First-principles data

According to HSEsol, a neutral S-on-W antisite in a sheet of WS2 (36-atom cell) (remark: doubtful) has a theoretical widest gap near the Fermi level of 0.869 eV. According to HSE06@PBE, a neutral vacancy on the O sublattice in ZrSiO4 [F-43m, No. 216] (supercell of 24 atoms) has a theoretical widest gap near the Fermi level of 4.478 eV and a theoretical gap between filled and empty levels of 4.478 eV. Experimentally, undoped ZrSiO4 (body-centred tetragonal, I41/amd) has a band gap of 6.5 eV (approximate experimental value). According to PBE0, a neutral interstitial Cu atom in Ga2AlPAs2 [P3m1, No. 156] (supercell of 24 atoms) (remark: doubtful) has a theoretical widest gap near the Fermi level of 1.187 eV, a net spin moment of the cell of 0.497 μB and a largest spin moment on one atom of 0.030 μB. At the HSE level, a neutral vacancy on the O sublattice (site 4 of 5) in lead titanium tin oxide Pb2TiSnO6 [Amm2, No. 38] (supercell of 30 atoms) shows a theoretical widest gap near the Fermi level of 2.527 eV and a theoretical gap between filled and empty levels of 2.527 eV. At the HSE06@PBE level, a neutral Cd self-interstitial in cadmium magnesium oxide CdMg2O3 [I-4m2, No. 119] (supercell of 30 atoms) (remark: doubtful) shows a theoretical widest gap near the Fermi level of 1.618 eV. According to HSE, a neutral Zn vacancy in MgZnO2 [P3m1] (36-atom cell) has a theoretical widest gap near the Fermi level of 2.610 eV, a theoretical gap between filled and empty levels of 0.037 eV, a net spin moment of the cell of 2 μB and a largest spin moment on one atom of 0.379 μB. Measurements on Mg0.5Zn0.5O (alloy) find a band gap of 4.5 eV (film, metastable solid solution). According to HSE06@PBE, a neutral S vacancy (site 2 of 3) in Ga4SeS3 [P3m1] (under -2.4% of biaxial strain in the (0001) plane, 32-atom cell) has a theoretical widest gap near the Fermi level of 1.060 eV and a theoretical gap between filled and empty levels of 1.060 eV. According to GGA-PBE, Al substituting for Cd in CdZnTe2 [R3m] (14.3% Al) has a theoretical widest gap near the Fermi level of 0.702 eV and a theoretical gap between filled and empty levels of 0.000 eV. According to PBE+D3(BJ), neutral Al on the Ga site in CuAu-I GaAlAs2 (supercell of 32 atoms) has a theoretical widest gap near the Fermi level of 0.913 eV and a theoretical gap between filled and empty levels of 0.913 eV. According to r2SCANh, the tungsten molybdenum selenide WMoSe4 [C2/m, No. 12] has a theoretical widest gap near the Fermi level of 1.543 eV and a theoretical gap between filled and empty levels of 1.543 eV. When Mo0.5W0.5Se2 (monolayer, P63/mmc) is measured, the optical gap is 1.57 eV (monolayer, 300 K, photoluminescence). At the HSE06@PBE level, a substitutional C impurity at the N site in Ge2SiN4 [I-42d, No. 122] (on 1 of 16 sublattice sites) (remark: doubtful) shows a theoretical widest gap near the Fermi level of 2.256 eV. According to GGA-PBEsol, Ga substituting for Al in In3Al3SbP2As3 [P31m] (1 in 9) has a theoretical widest gap near the Fermi level of 0.692 eV and a theoretical gap between filled and empty levels of 0.692 eV. According to GGA-PBEsol, willemite-II Si3N4 [I-43d] has a theoretical widest gap near the Fermi level of 3.924 eV and a theoretical gap between filled and empty levels of 3.924 eV. Experimentally, Si3N4 (amorphous) has a band gap of 5.0 eV (stoichiometric). According to rSCAN, SiGe7 [Amm2, No. 38] has a theoretical widest gap near the Fermi level of 0.253 eV and a theoretical gap between filled and empty levels of 0.253 eV. According to r2SCAN0, a substitutional As impurity at the Se site in Cd2SSe [P3m1, No. 156] (doped with 11.1% arsenic and biaxially strained by -2.4% in the (0001) plane) (remark: doubtful) has a theoretical widest gap near the Fermi level of 1.346 eV. According to r²SCAN, a neutral vacancy on the In sublattice in wolframite InTaO4 (supercell of 24 atoms) has a theoretical widest gap near the Fermi level of 3.014 eV and a theoretical gap between filled and empty levels of 0.830 eV.